First-principles data

With r²SCAN, we obtain for the (110) surface of Hf3RhCo2 [P4/mmm] (8.9 Å film) a surface energy of 1.99 J/m².
Calculations on HfV8Mo3 [P3m1, #156] with TM yield a density of states within about 0.4 eV of the Fermi level of 0.811 states/eV per atom.
With HISS, we obtain for BiSbTe3 [Pmn21] a theoretical band gap of 0.99 eV.
Calculations on a Pd_Ni center (site 3 of 3) in MoNi5 [Cmmm, #65] (1/30 substitution) with GGA-PBEsol yield a density of states within about 0.4 eV of the Fermi level of 1.062 states/eV per atom.
With r²SCAN, we obtain for a neutral F_i center in PtNiF2 [R-3m, #166] (36-atom supercell) a largest spin moment on one atom of 1.710 μB.
With HSE, we obtain for InGaAl4SbAs5 [Cm, #8] a density of 4.408 g/cm³, a mean distance to the nearest neighbour of 2.489 Å, a lattice constant a of 21.41 Å, a lattice constant b of 4.121 Å, a lattice constant c of 7.143 Å and a β of the conventional cell of 109.4 °.
With GGA-PBEsol, we obtain for TiNi2Si3 [I4/mmm, #139] a bulk modulus of 170 GPa.
Calculations on the (100) surface of Co3Pt4Ni [I4/mmm, #139] (5.7 Å thick) with r²SCAN yield a net magnetic moment of 1.16 μB per atom.
With r2SCAN+SOC, we obtain for a Si_Sn center in MgAg2SnTe4 [I-4, #82] (1/5 substitution) (remark: doubtful: it includes the strain energy of another functional's geometry) a substitution energy of 0.41 eV.
With WC, we obtain for Rh2Cu5 [C2/c, #15] a density of states within about 0.4 eV of the Fermi level of 0.981 states/eV per atom.
Calculations on TiTaAlC [P-6m2, #187] with v2-sregTM yield a density of states within about 0.4 eV of the Fermi level of 0.335 states/eV per atom.
Calculations on a neutral Ti-on-Pt antisite (site 2 of 4) in Ti2Pt9Ge [P4/mmm] (24-atom cell, from the pure elements) with GGA-PBEsol yield a formation energy of 0.01 eV.
Calculations on the (100) surface of Ru2PtCuAl2 [Cmmm, #65] (8.3 Å thick) with mBEEF yield a work function of 4.95 eV.
Calculations on a neutral H_i center in Mg2Ga2S5 [P-3m1, #164] (36-atom cell, chemical potentials of the pure elements) with rVV10 yield a formation energy of 1.49 eV.
With TM, we obtain for FeIr2Rh [I4/mmm, #139] a net magnetic moment of 0.79 μB per atom.
With GGA-PBEsol, we obtain for a Pd_Co center in CoAlSi [P2_1/m, #11] (1/12 substitution) a density of states within about 0.4 eV of the Fermi level of 0.461 states/eV per atom.
With optB88-vdW, we obtain for a neutral Ag-on-Zn antisite (next to 11 Zn) in HfAgZn14 [Amm2] (32-atom cell, from the pure elements) (remark: doubtful: it includes the strain energy of another functional's geometry) a formation energy of 0.03 eV.
With r2SCANh, we obtain for a Sn_Sb center in La2Cd2PSbO2 [P4mm, #99] (1/4 substitution) (remark: doubtful) a theoretical widest gap near the Fermi level of 0.647 eV and a net spin moment of the cell of 1 μB.
Calculations on an Al_Si center in CaRuPtSi2 [I-4m2, #119] (1/10 substitution) with HSE yield a density of states within about 0.4 eV of the Fermi level of 0.271 states/eV per atom.
Calculations on the (100) surface of CaZn2GaAl [I-4m2, #119] (8.1 Å thick) with HSE yield a theoretical band gap of 0.00 eV.
Calculations on the (11-20) surface of ordered Mg0.4Cd0.2Zn0.4Se [R3m, #160] (6.2 Å thick) with r²SCAN yield an electron affinity of 3.46 eV.
With HSE12s, we obtain for the (100) surface of Rb2SrSnTe4 [I-42m] (13.0 Å film) an electron affinity of 3.72 eV.
Calculations on Ba substituting for Sr in Sr2Pt4GaAl3 [C222] (1 in 6) with SevenNet-l3i5 (machine-learned potential) yield a substitution energy of 0.41 eV.
With r²SCAN, we obtain for Y2ScIrGa3Ge2 [Amm2, #38] a volume of 18.9 Å³ per atom.
With r²SCAN, we obtain for a Cd_Al center in Ti3AlB4 [Pmmm, #47] (1/4 substitution) a substitution energy of 0.94 eV.
With GGA-PBEsol, we obtain for a neutral Pb-on-Se antisite (site 2 of 4) in Pb4SnSe4Te [Cm] (30-atom cell, from the pure elements) a formation energy of 2.72 eV.
Calculations on a neutral V_In center (site 1 of 4) in In4Al3P6As [P1, #1] (28-atom cell, chemical potentials of the pure elements) with LDA (remark: doubtful: it includes the strain energy of another functional's geometry) yield a formation energy of 4.44 eV.
With LDA, we obtain for W2Ru4IrPt [Amm2] a density of states within about 0.4 eV of the Fermi level of 0.561 states/eV per atom.
Calculations on the (010) surface of InPd4Sb3 [Imm2, #44] (16.8 Å thick) with MS-B86bl yield a work function of 4.70 eV.
Calculations on the (110) surface of RuPt [P4/mmm] (5.7 Å film) with vdW-DF3-opt1 yield a surface energy of 2.80 J/m².
Calculations on the (110) surface of NiAuSn3 [P2_1/c, #14] (9.2 Å thick) with N12 (remark: doubtful: it includes the strain energy of another functional's geometry) yield a surface energy of 0.56 J/m².
With r2SCAN+rVV10, we obtain for orthorhombic mercury(II) oxide (remark: doubtful) a theoretical widest gap near the Fermi level of 1.497 eV and a theoretical gap between filled and empty levels of 1.497 eV. In experiments on HgO (Pnma), the band gap is 1.9 eV (powder).